First-principles data

compound & space group & system & experiment & method & remark & volume per atom [A^3/atom] \\
\hline
NbY6S12 & R-3, #148 & - & - & DFT-PBEsol & - & 22.6 \\
MoTaSSe3 & P3m1, #156 & - & - & rVV10 & - & 21.4 \\
ZnCa3O4 & Cmmm, #65 & -2.4% uniaxial deformation along [001] & - & DFT (LDA) & - & 12.1 \\
CdBe3S3Se & Pmm2 & - & - & DFT-PBEsol & - & 17.2 \\
N & P63/mmc & - & - & PBEsol+D3 & doubtful: it relaxed to a cell whose proportions differ from the given one's by over 8% & 21.2 \\
VZn2O4 & Fd-3m, #227 & - & - & SOGGA & - & 10.5 \\
carborundum (SiC) & P-6m2, #187 & at a pressure of 3 GPa & SiC (R3m) at ambient pressure: volume 10.34 Å³/atom (diffraction) & r2SCAN+rVV10 & - & 12.9 \\
AlGaBN3 & Imm2, #44 & - & - & DFT (r2SCAN) & - & 9.1 \\
Hf2LaBaO5 & P4/mmm, #123 & - & - & DFT (r2SCAN) & - & 15.1 \\
Bi2V2ZrSc & I4mm, #107 & - & - & PET-OMAD-S (machine-learned potential) & - & 20.2 \\
LaLuCu2O2Te2 & P4mm & - & - & hybrid DFT (HSE06) & - & 19.4 \\
GaInB2N3Sb & Cm, #8 & - & - & hybrid DFT (HSE06) & - & 16.6 \\
dipalladium silicide (Pd2Si) & P-62m, #189 & - & volume 13.94 Å³/atom (diffraction) & SCAN+rVV10 & - & 13.8 \\
copper(I) tetracyanoborate (CuBC4N4) & P-43m, #215 & - & - & WC & - & 15.5 \\
B2AsSb & R3m, #160 & - & - & PET-MAD-S 1.6 (machine-learned potential) & - & 15.9 \\
Mg2Hg3S4Se & R3m & - & - & DFT (r2SCAN) & - & 25.3 \\
Sn2SiGe2 & R3m, #160 & at a pressure of 4 GPa & - & DFT (r2SCAN) & - & 25.4 \\
Mg2TaN3 & Cmc21 & - & - & DFT-PBEsol & - & 13.1 \\
BaRuIrGe2 & F222 & - & - & MACE-MPA-0 (machine-learned potential) & - & 21.8 \\
AgRu3NbTi & Amm2, #38 & - & - & DFT (r2SCAN) & - & 15.0 \\
rock salt tin monotelluride & - & - & volume 31.11 Å³/atom (diffraction) & DFT (r2SCAN) & - & 32.1 \\
Co2GaGe & Fm-3m & +3% biaxial strain in the (001) plane & - & MACE-MPA-0 (machine-learned potential) & - & 12.2 \\
ScIn2AlN4 & Cmmm & at 6 GPa & - & hybrid DFT (HSE06) & - & 11.0 \\
TaNb5S6 & P-31m & +3% biaxial strain in the (0001) plane & - & DFT-PBEsol & - & 15.7 \\
PdK2F3Br & Amm2, #38 & - & - & DFT (r2SCAN) & - & 20.1 \\
SnPbTe2 & P4/mmm & - & - & rVV10+SOC & - & 34.8 \\
Ca6SSe3Te2 & C2/m, #12 & - & - & PET-OMAD-S (machine-learned potential) & - & 26.7 \\
Al3Cu2Ag & P-3m1, #164 & - & - & HSE03+SOC & - & 14.5 \\
KCsS & R-3m, #166 & - & - & PBEsol+D3(BJ) & - & 35.8 \\
Ni5V & Cmmm, #65 & - & - & MACE-MPA-0 (machine-learned potential) & - & 11.1 \\
SnCuRh2 & I4/mmm, #139 & - & SnCuRh2 (Fm-3m): volume 14.51 Å³/atom (diffraction) & DFT-PBEsol & - & 14.4 \\
CsClF6 & R-3, #148 & (0001) biaxial strain, ε = +1.6% & - & SevenNet-l3i5 (machine-learned potential) & - & 19.2 \\